* α-CF₄, 1 GPa: PET-OMAD-S+D3(BJ) (machine-learned potential) volume 12.3 Å³/atom; vs measured: CF4 (C2/c) at ambient pressure: volume 13.28 Å³/atom (diffraction)
* trigonal Ga2 In4 S1 Se5 [P3m1]: PET-MAD-S 1.6+D3(BJ) (machine-learned potential) volume 27.1 Å³/atom
* hexagonal Al1 Cu3 [P6₃/mmc], (101̄0) plane strained biaxially by -2.25%: PET-MAD-S 1.6 (machine-learned potential) volume 11.7 Å³/atom
* rhombohedral ordered Li₀.₅Na₀.₅PbCl₃ [R3]: SevenNet-l3i5 (machine-learned potential) volume 28.0 Å³/atom
* monoclinic Mn3 Pt5 [P2/m], (001) plane strained biaxially by -0.5%: PET-OMat-S (machine-learned potential) volume 15.0 Å³/atom
* rhombohedral Al1 Mo3 Nb3 Ta1 [R3], (112̄0) plane strained biaxially by +1.5%: DFT-r2SCAN volume 17.1 Å³/atom
* tetragonal O1 Pb1 Sn1 Sr2 [P4/mmm]: MACE-MPA-0+D3(BJ) (machine-learned potential) volume 25.3 Å³/atom
* B4SbAs3 [P-43m]: MACE-MPA-0 (machine-learned potential) volume 14.9 Å³/atom
* Sr4Hf3RuO12 [P4/mmm]: DFT-r2SCAN volume 13.5 Å³/atom
* TaPdNi2 [P4/mmm]: PET-OMat-S (machine-learned potential) volume 13.5 Å³/atom
* monoclinic O7 Si2 Ti2 [C2/m], uniaxial strain ε = +2.25% along [010]: DFT-PBEsol volume 11.0 Å³/atom
* tetragonal Eu1 Ge1 Li2 S4 [I4̄2m], (100) plane strained biaxially by +1.5%: PET-OMat-S (machine-learned potential) volume 21.2 Å³/atom
* orthorhombic Be1 Hg2 Te3 [Cmc2₁]: PET-OMAD-S+D3(BJ) (machine-learned potential) volume 28.5 Å³/atom
* orthorhombic Cl1 Se1 Y1 [Pmmn]: rev-vdW-DF2 volume 28.5 Å³/atom
* C40 NbSi2 [P6222], +3% biaxial strain in the (10-10) plane: DFT-r2SCAN volume 15.3 Å³/atom; vs measured: unstrained NbSi2 (P6222): volume 14.60 Å³/atom (diffraction)
* β1-K₂UF₆: DFT-PBEsol volume 15.2 Å³/atom; vs measured: volume 15.49 Å³/atom (diffraction)